We ran SevenNet-0 (machine-learned potential) on intermetallic CoRh2 [#225] and found that its longitudinal speed of sound in a polycrystal is 4.280 km/s, its transverse speed of sound in a polycrystal is 1.497 km/s and its elastic Debye temperature is 206.0 K. When rocksalt LaP is calculated with LDA, the longitudinal speed of sound in a polycrystal is 5.279 km/s, the transverse speed of sound in a polycrystal is 3.041 km/s and the elastic Debye temperature is 337.7 K. We ran GGA-PBE on vanadium tantalum oxide (VTaO4) [#65] and found that its longitudinal speed of sound in a polycrystal is 6.719 km/s, its transverse speed of sound in a polycrystal is 3.591 km/s and its elastic Debye temperature is 532.4 K. When intermetallic YTiFe4 [#216] is calculated with PET-OMat-S (machine-learned potential), the longitudinal speed of sound in a polycrystal is 4.838 km/s, the transverse speed of sound in a polycrystal is 2.706 km/s and the elastic Debye temperature is 368.4 K. We ran MACE-MPA-0 (machine-learned potential) on cubic HfO2 [#225] and found that its longitudinal speed of sound in a polycrystal is 6.081 km/s, its transverse speed of sound in a polycrystal is 3.220 km/s and its elastic Debye temperature is 483.6 K. Measurements on HfO2 (P21/c) find a Debye temperature of 484 K (polycrystal, from elastic constants, from sonic-resonance elastic moduli). We ran MACE-MPA-0 (machine-learned potential) on L12 LuAl3 (constrained to the LuGa3 lattice) and found that its longitudinal speed of sound in a polycrystal is 5.206 km/s, its transverse speed of sound in a polycrystal is 3.221 km/s and its elastic Debye temperature is 398.9 K. When SnS2 [Pa-3] is calculated with GGA-PBE (remark: doubtful), the longitudinal speed of sound in a polycrystal is 4.633 km/s, the transverse speed of sound in a polycrystal is 2.125 km/s and the elastic Debye temperature is 255.4 K. When CaSi2 [P4132] is calculated with r²SCAN, the longitudinal speed of sound in a polycrystal is 6.388 km/s, the transverse speed of sound in a polycrystal is 3.149 km/s and the elastic Debye temperature is 378.9 K. We ran PET-OMat-S (machine-learned potential) on C15 Laves phase BaPd2 and found that its longitudinal speed of sound in a polycrystal is 3.462 km/s, its transverse speed of sound in a polycrystal is 1.725 km/s and its elastic Debye temperature is 204.6 K. We ran SevenNet-0 (machine-learned potential) on CsRbZrCl6 [F-43m] and found that its longitudinal speed of sound in a polycrystal is 2.125 km/s, its transverse speed of sound in a polycrystal is 1.018 km/s and its elastic Debye temperature is 106.0 K. When Mg3Bi [Pm-3m] is calculated with PET-OMat-S (machine-learned potential), the longitudinal speed of sound in a polycrystal is 3.117 km/s, the transverse speed of sound in a polycrystal is 1.274 km/s and the elastic Debye temperature is 147.2 K. When antiperovskite Ca3PbO [#221] is calculated with PBE+D3(BJ), the longitudinal speed of sound in a polycrystal is 4.843 km/s, the transverse speed of sound in a polycrystal is 3.083 km/s and the elastic Debye temperature is 356.4 K. We ran PET-OMat-S (machine-learned potential) on CsBiO3 [Pm-3m] (on the lattice of RbBiO3) and found that its longitudinal speed of sound in a polycrystal is 4.952 km/s, its transverse speed of sound in a polycrystal is 2.963 km/s and its elastic Debye temperature is 384.7 K. We ran PET-OMat-S (machine-learned potential) on ruthenium aluminum gallium oxide (Ru4AlGaO8) [#216] and found that its longitudinal speed of sound in a polycrystal is 5.887 km/s, its transverse speed of sound in a polycrystal is 2.189 km/s and its elastic Debye temperature is 332.5 K. We ran MACE-MPA-0 (machine-learned potential) on Rb2TeCl6 [#225] and found that its longitudinal speed of sound in a polycrystal is 2.120 km/s, its transverse speed of sound in a polycrystal is 1.176 km/s and its elastic Debye temperature is 121.4 K. When barium strontium zirconium oxide (BaSrZr2O6) [#225] is calculated with SevenNet-l3i5 (machine-learned potential), the longitudinal speed of sound in a polycrystal is 6.958 km/s, the transverse speed of sound in a polycrystal is 3.978 km/s and the elastic Debye temperature is 532.4 K. When Cu2O [Pn-3m] is calculated with MACE-MPA-0 (machine-learned potential), the longitudinal speed of sound in a polycrystal is 4.590 km/s, the transverse speed of sound in a polycrystal is 1.197 km/s and the elastic Debye temperature is 172.2 K. In experiments on Cu2O (Pn-3m), the longitudinal speed of sound is 4.5 km/s (single crystal) and the Debye temperature is 182 K (298 K, from Debye-Waller factor, using heavy-atom mass only, X-ray diffraction). When inverse perovskite Yb3SnO is calculated with MACE-MPA-0 (machine-learned potential), the longitudinal speed of sound in a polycrystal is 3.784 km/s, the transverse speed of sound in a polycrystal is 2.353 km/s and the elastic Debye temperature is 275.6 K. We ran LDA on B20 CoSi [#198] and found that its longitudinal speed of sound in a polycrystal is 7.884 km/s, its transverse speed of sound in a polycrystal is 4.404 km/s and its elastic Debye temperature is 669.6 K. Experimentally, it has a Debye temperature of 625 K (single crystal, from elastic constants, from measured low-temperature elastic constants). We ran r²SCAN on zincblende Si0.5Ge0.5 [#216] and found that its longitudinal speed of sound in a polycrystal is 6.604 km/s, its transverse speed of sound in a polycrystal is 4.022 km/s and its elastic Debye temperature is 476.3 K. We ran GGA-PBEsol on cubic Mg2Sn and found that its longitudinal speed of sound in a polycrystal is 4.739 km/s, its transverse speed of sound in a polycrystal is 2.779 km/s and its elastic Debye temperature is 311.8 K. In the lab, it shows a Debye temperature of 240 K. We ran GGA-PBEsol on Rb2AgInBr6 [Fm-3m] (remark: doubtful) and found that its longitudinal speed of sound in a polycrystal is 2.961 km/s, its transverse speed of sound in a polycrystal is 1.349 km/s and its elastic Debye temperature is 142.5 K. We ran MACE-MPA-0 (machine-learned potential) on Al4MgZnS8 [F-43m] and found that its longitudinal speed of sound in a polycrystal is 7.089 km/s, its transverse speed of sound in a polycrystal is 3.751 km/s and its elastic Debye temperature is 469.9 K. We ran PET-OMat-S (machine-learned potential) on intermetallic Sc4Al3Ru [#229] and found that its longitudinal speed of sound in a polycrystal is 6.475 km/s, its transverse speed of sound in a polycrystal is 3.779 km/s and its elastic Debye temperature is 472.2 K.